According to r²SCAN, Mn3Rh in #71 has a formation energy of -0.32 eV per atom.
According to r²SCAN, Au2MoNb2 in #139 has a formation energy of -0.18 eV per atom.
According to r2SCAN+U, Ba2FeO6W in #187 has a formation energy of -2.53 eV per atom.
At the r2SCAN+rVV10 level, AsLaORu in #129 shows a formation energy of -2.11 eV per atom.
According to r2SCAN+rVV10, CuIn5Po8 in #111 has a formation energy of -0.22 eV per atom.
According to GGA-PBE, IrMo6Si in #200 has a formation energy of -0.22 eV per atom.
According to r²SCAN, Ag3HgRbS2 in #164 has a formation energy of -0.39 eV per atom.
According to r2SCAN+rVV10, Tl2CuSbSe3 in P213 has a formation energy of -0.30 eV per atom.
At the r2SCAN+rVV10 level, Ba4FI4N in #23 shows a formation energy of -2.17 eV per atom.
According to r2SCAN+D4, AuClF3P in #11 has a formation energy of -1.90 eV per atom.
According to GGA-PBE, LiCrSe2 in R-3m has a formation energy of -0.83 eV per atom.
As measured, MoN (phase not stated) has a formation enthalpy of -70 kJ/mol. According to GGA-PBEsol, MoN in #187 has a formation energy of -0.59 eV per atom.
According to r2SCAN+U+rVV10, Cl9Cs3HgMn2 in #166 has a formation energy of -1.79 eV per atom.
According to r²SCAN, Cs2TlSrBr5 in I4/mcm has a formation energy of -1.80 eV per atom.
According to r²SCAN, RuSSn in #31 has a formation energy of -0.40 eV per atom.
According to r²SCAN, Ba2CuMn2P3 in #194 has a formation energy of -0.92 eV per atom.
According to r2SCAN+U, Cr2O6Ru in #136 has a formation energy of -1.83 eV per atom.
According to r2SCAN+rVV10, BiLa3Se3 in #161 has a formation energy of -2.04 eV per atom.
At the HSEsol level, TlLaSe2 in P63/mmc shows a formation energy of -1.54 eV per atom.
According to r2SCAN+rVV10, Rb5K2Te3 in I4/mmm has a formation energy of -1.05 eV per atom.
According to r²SCAN, CeLiRu in #62 has a formation energy of -0.24 eV per atom.
Experiment gives Al3Y (P63/mmc) a formation enthalpy of -186 kJ/mol (give or take 0.019, at 298 K, by high-temperature Calvet calorimetry). At the r²SCAN level, D019 Al3Y in #194 shows a formation energy of -0.47 eV per atom.
At the GGA-PBE level, ordered CdI1.6Br0.4 in #82 shows a formation energy of -0.67 eV per atom.
According to r²SCAN, Ba2H6Hg in #225 has a formation energy of -0.27 eV per atom.